rev-vdW-DF2 gives monoclinic Sn₂SSe₂Te (space group Pm, no. 6) a volume of 26.9 A^3/atom.
LDA gives hexagonal BP (space group P6₃/mmc, no. 194) a volume of 15.3 A^3/atom. In the lab, BP (F-43m) shows a volume of 11.68 Å³/atom (diffraction).
LDA predicts that rhombohedral ScAlO₃ (space group R3c, no. 161) has a volume of 9.4 A^3/atom. As measured, ScAlO3 (Pnma) has a volume of 9.30 Å³/atom (293 K, diffraction).
PBE gives monoclinic InGa₃Al₂N₆ (space group Cm, no. 8) a volume of 12.0 A^3/atom.
PET-OMat-S+D3(BJ) (machine-learned potential) predicts that Na2Se3 (space group Cmc21) has a volume of 23.4 A^3/atom.
LDA gives monoclinic In₈Ga₂PNAs₈ (space group C2, no. 5) a volume of 24.9 A^3/atom.
PBE predicts that orthorhombic Pd₃Fe (space group Pmmn, no. 59) has a volume of 14.7 A^3/atom.
PBEsol gives orthorhombic Ta₃NbSe₁₆I₂ (space group F222, no. 22) a volume of 25.8 A^3/atom.
SevenNet-l3i5 (machine-learned potential) gives rhombohedral Au₃AsS₃ (space group R3c, no. 161) a volume of 23.3 A^3/atom.
PBE gives orthorhombic TaVB₄ (space group Immm, no. 71) a volume of 8.6 A^3/atom.
MACE-MPA-0 (machine-learned potential) predicts that ScTaO4 (space group Cmc21) has a volume of 13.0 A^3/atom.
MACE-MPA-0 (machine-learned potential) predicts that orthorhombic In₂Al₃P₅ (space group Imm2, no. 44) has a volume of 22.9 A^3/atom.
PBEsol gives TaMo2 (space group Fmmm) a volume of 16.0 A^3/atom.
r²SCAN predicts that rhombohedral Sc₃In₂N₅ (space group R3̄m, no. 166) has a volume of 11.9 A^3/atom.
EAM (force field) predicts that orthorhombic Fe₂Ni₃ (space group Immm, no. 71) has a volume of 11.2 A^3/atom.
PET-OMat-S (machine-learned potential) predicts that cubic ZnCr₂Se₄ (space group Fd3̄m, no. 227) has a volume of 21.2 A^3/atom.
rigid-ion Morse (force field) predicts that ilmenite-type CoTiO₃ has a volume of 10.6 A^3/atom. Experiment gives CoTiO3 (R-3) a volume of 10.27 Å³/atom (diffraction).
PBE gives rutile TiO₂ (space group P4₂/mnm, no. 136) a volume of 10.7 A^3/atom. Measurements on it find a volume of 10.38 Å³/atom (diffraction).
PBEsol gives tetragonal ZnCdO₂ (space group P4/mmm, no. 123) a volume of 11.5 A^3/atom.
PBE gives orthorhombic KTiSn₂O₆ (space group Amm2, no. 38) a volume of 20.3 A^3/atom.
PBEsol predicts that cubic Mg₄TeS₃ (space group Pm3̄m, no. 221) has a volume of 19.7 A^3/atom.
PET-OMat-S (machine-learned potential) predicts that CrTaC2 (space group P-6) has a volume of 10.6 A^3/atom.
optB88-vdW gives Cs2TiBrI5 (space group I4mm) a volume of 41.2 A^3/atom.
PBE predicts that zinc-blende AlP (space group F-43m) has a volume of 20.9 A^3/atom.
PBEsol gives trigonal Sn₃SSe₂ (space group P3̄m1, no. 164) a volume of 25.4 A^3/atom.
PBEsol gives cubic Li₃GdAg₄ (space group Im3̄m, no. 229) a volume of 18.5 A^3/atom.
optB88-vdW gives orthorhombic Cd₃F₂Br₃Cl (space group Fmm2, no. 42) a volume of 30.0 A^3/atom.
r²SCAN predicts that rhombohedral MgAl (space group R3̄m, no. 166) has a volume of 19.1 A^3/atom.
Stillinger-Weber (force field) gives 2H-ZnSe a volume of 22.8 A^3/atom. In experiments on it, the volume is 22.39 Å³/atom (diffraction).
PBEsol gives orthorhombic BaPbTi₂O₆ (space group Pmm2, no. 25) (remark: doubtful: it relaxed to a cell whose proportions differ from the given one's by over 8%) a volume of 12.7 A^3/atom.
LDA gives hexagonal GaTe a volume of 28.7 A^3/atom. In experiments on GaTe (C2/m), the volume is 29.94 Å³/atom (diffraction).
PET-OMat-S (machine-learned potential) predicts that KBiPb (space group Imma) has a volume of 37.0 A^3/atom.